| Compound | Space group | System | Method | Remark | Result | experiment |
|---|---|---|---|---|---|---|
| alpha-ZrNCl | Pmmn | - | HSE06+D3 | - | heat of formation -2.0 eV per atom | - |
| LaZrSn | P4/nmm | - | GGA-PBE | - | magnetic moment 0.1 μB/atom | - |
| Ca2SmNi2 | C2/m | - | r²SCAN | 4f moments left out | magnetic moment 0.0 μB/atom | - |
| Cu3NbTe2S2 | Cmm2 | - | r²SCAN | - | magnetic moment 0.0 μB/atom | - |
| HO–Si(O)–S–Si(O)(O)–NH2 dimers at +0.5% strain | - | - | GGA-PBE | - | destabilisation due to strain and steric congestion 1.25 eV per dimer; ionization energy 4.72 eV | - |
| BaCCl | C2/m | - | TASK | - | calculated offset of the lowest direct gap above the band gap from the TASK meta-GGA 0.15 eV | - |
| YCoSb2 | C2/c | no spin | r²SCAN | - | calculated energy band gap 0.0 eV | - |
| V3B2 | P4/mbm | - | r²SCAN | - | magnetic moment 0.0 μB/atom | - |
| alpha-caustic soda | - | - | r²SCAN | - | crystallographic density Dx 2.11 g/cm^3; signed distance to the hull of all other phases (positive above) 9 meV/atom; atomization energy per atom 3.52 eV per atom | density 2.03 g/cm³, cohesive energy 999.75 kJ/mol (298 K) |
| Cs2Zn3S4 | P42/mcm | - | r²SCAN | - | magnetic moment 0.0 μB/atom | - |
| ZrO2: monoclinic ZrO2 with 1 N and 3 H added, and 2 O removed, in charge state +2, structure 6e9b02 | - | - | r²SCAN | - | energy referenced to the starting point -4.79 eV | - |
| Ag2MoO4 (silver orthomolybdate) | Fd-3m | - | r²SCAN | - | atomic volume 14 Å³/atom | volume 14.45 Å³/atom (298 K, diffraction) |
| MgIn2Se4 (magnesium indium selenide) | I-4 | - | r2SCAN+rVV10 | - | atomic volume 28 Å³/atom | - |
| (11-1)-oriented Ba2Pd2In surface | C2/c | - | r²SCAN | - | electron work function 2.5 eV | - |
| GaAlS3 | Cc | - | r²SCAN | - | atomic volume 22 Å³/atom | - |
| NaLa | P-3m1 | - | r²SCAN | - | atomic volume 38 Å³/atom | - |